{"compound": "zirconium molybdate", "space_group": "C2/m, no. 12", "method": "r²SCAN+rVV10", "D_calc [g/cm^3]": 4.35, "E_compound − E_competing phases [meV per atom]": 26, "E_coh [eV per atom]": 6.25, "lab value": "ZrMo2O8 (monoclinic, C2/c): density = 4.771 g/cm³ (powder, X-ray density, X-ray diffraction)"}
{"compound": "barium oxychloride", "space_group": "P6₃mc, no. 186", "method": "r²SCAN+rVV10", "heat of formation [eV per atom]": -3.1}
{"compound": "neodymium antimonide", "space_group": "Fm3̄m, no. 225", "method": "DFT (r2SCAN)", "average volume per atom [Å3/atom]": 33, "lab value": "volume = 31.70 Å³/atom (diffraction)"}
{"compound": "HfFeRu₄Ge₂", "space_group": "I4₁/amd, no. 141", "method": "DFT-PBE", "net spin moment [Bohr magnetons per atom]": 0.5}
{"compound": "Na2Gd6C3F8", "space_group": "P-3m1", "method": "DFT-PBE", "maximum local magnetic moment [μ_B]": 6.83, "magnetization [T]": 0.00, "energetic preference for ferromagnetism over the lowest-lying alternative ordering [meV per magnetic atom]": -2}
{"compound": "La₂GaAlO₆", "space_group": "C2/m, no. 12", "method": "DFT (r2SCAN)", "average volume per atom [Å3/atom]": 11}
{"compound": "UHf₄N₅", "space_group": "R3̄m, no. 166", "method": "DFT (r2SCAN)", "D_calc [g/cm^3]": 13.94, "E_compound − E_competing phases [meV per atom]": 14, "E_coh [eV per atom]": 7.34, "D(EF) [per eV per atom]": 0.35}
{"compound": "LiMnTiBr6", "space_group": "P312", "method": "r²SCAN+U+rVV10", "remark": "the magnetic order is undecided", "maximum local magnetic moment [μ_B]": 4.54, "magnetization [T]": 0.00, "energetic preference for ferromagnetism over the lowest-lying alternative ordering [meV per magnetic atom]": 0.0}
{"compound": "KCaF3", "space_group": "P4/mmm", "method": "DFT (r2SCAN)", "heat of formation [eV per atom]": -3.6}
{"compound": "KNa₂BiF₆", "space_group": "Pmn2₁, no. 31", "method": "DFT (r2SCAN)", "net spin moment [Bohr magnetons per atom]": 0.0}
{"compound": "Sr₂Ti₃O₈", "space_group": "C2/m, no. 12", "method": "the RPA on formation and cohesion (on PBEsol's orbitals)", "remark": "from hcp Ti", "energy of formation from the elements within the RPA [eV per atom]": -3.25}
{"compound": "KNaCu₄Te₄", "space_group": "P6₃/mmc, no. 194", "method": "DFT (r2SCAN)", "D_calc [g/cm^3]": 5.50, "E_compound − E_competing phases [meV per atom]": 31, "E_coh [eV per atom]": 3.09, "D(EF) [per eV per atom]": 0.57}
{"compound": "Mn₃Ni₄Al", "space_group": "I4/mmm, no. 139", "method": "DFT-PBEsol", "D_calc [g/cm^3]": 7.82, "D(EF) [per eV per atom]": 0.72}
{"compound": "Sc₇Sn₂B₁₀", "space_group": "P6̄m2, no. 187", "method": "DFT-PBE", "heat of formation [eV per atom]": -0.8}
{"compound": "BaCd2", "space_group": "P63/mmc", "method": "DFT (r2SCAN)", "heat of formation [eV per atom]": -0.3}
{"compound": "tetragonal thallium monosulfide", "space_group": "I4/mcm, no. 140", "method": "optB86b-vdW", "D_calc [g/cm^3]": 7.54, "E_compound − E_competing phases [meV per atom]": 28, "lab value": "density = 7.61 g/cm³ (tetragonal)"}
{"compound": "NaOs₂P₂", "space_group": "I4/mmm, no. 139", "system": "compare: mixture", "method": "PBEsol against the same mixture", "PBEsol energy relative to the mixture of competing phases [meV per atom]": 47}
{"compound": "BeB₅P₃", "space_group": "P4̄3m, no. 215", "method": "DFT-PBE", "G-modulus [GPa]": 167, "E [GPa]": 376}
{"compound": "Na₂CdO₂", "space_group": "Pna2₁, no. 33", "method": "hybrid DFT (HSE06)", "heat of formation [eV per atom]": -1.2}
{"compound": "Co₂Pd₂Pt", "space_group": "P4₁2₁2, no. 92", "method": "DFT (r2SCAN)", "D_calc [g/cm^3]": 12.84, "E_compound − E_competing phases [meV per atom]": 47, "E_coh [eV per atom]": 4.70, "D(EF) [per eV per atom]": 0.89}
{"compound": "Na₄FeOF₄", "space_group": "P1̄, no. 2", "method": "r²SCAN+U", "calculated Eg [eV]": 2.3}
{"compound": "NiBe5B", "space_group": "P4/mmm", "method": "DFT (r2SCAN)", "D_calc [g/cm^3]": 3.35, "E_compound − E_competing phases [meV per atom]": 63, "E_coh [eV per atom]": 4.42, "D(EF) [per eV per atom]": 0.16}
{"compound": "V₂O₃(OH)", "space_group": "Pmc2₁, no. 26", "method": "r²SCAN+U+rVV10", "maximum local magnetic moment [μ_B]": 1.42, "magnetization [T]": 0.52, "energetic preference for ferromagnetism over the lowest-lying alternative ordering [meV per magnetic atom]": 7}
{"compound": "K₄TlF₅", "space_group": "Immm, no. 71", "method": "hybrid DFT (HSE06)", "calculated Eg [eV]": 4.7}